Calculated properties

r2SCAN run on PbMn4Se2Te3 (I-4m2, no. 119) finished: net magnetization = 2.00 μB/atom
PBEsol+DMFT run on Ti2Cr2CN3 (Cmm2, no. 35), +1% uniaxial strain along [001] finished: calculated bandgap = 0.00 eV
AM05 run on lithium scandium rhodium antimonide (LiScRhSb) (F-43m, no. 216) finished: lowest zone-centre optic mode frequency (negative when imaginary) = 162.0 cm-1
PBEsol run on CuAlS2 (P63/mmc) finished: mean atomic volume = 18.2 Å3/atom; vs experiment: CuAlS2 (I-42d): volume 18.57 Å³/atom (diffraction)
MACE-MPA-0 (machine-learned potential) run on intermetallic Co3Ni (R-3m, no. 166), -3% biaxial strain in the (0001) plane finished: ΔE vs. the undeformed cell = 31.29 meV atom⁻¹, mean in-plane stress (negative in compression) = -16.66 GPa
r2SCAN run on BaSiCl6 (Fm-3m, no. 225) finished: electron effective mass = 0.59 m_0
HSE06 run on NbPO5 (P4/nmm) finished: enthalpy of formation = -2.66 eV/atom
HSE06 run on Sc2TeS (P4/mmm) finished: DOS near E_F (about ±0.2 eV) = 0.477 states/eV per atom, ⟨v_F⟩ = 7.636 10⁵ m/s
rVV10 run on SbPTe (P4/nmm, no. 129) finished: calculated bandgap = 0.00 eV
PBEsol run on HfSiO4 (Cmmm, no. 65) finished: bulk elastic modulus = 259 GPa
SG4 run on ScAuTe2 (R-3m) finished: DOS near E_F (about ±0.2 eV) = 0.204 states/eV per atom, ⟨v_F⟩ = 4.029 10⁵ m/s
LDA run on Sb4TeSe3Cl4 (P3m1, no. 156), -0.8% biaxial strain in the (0001) plane finished: electron effective mass = 0.20 m_0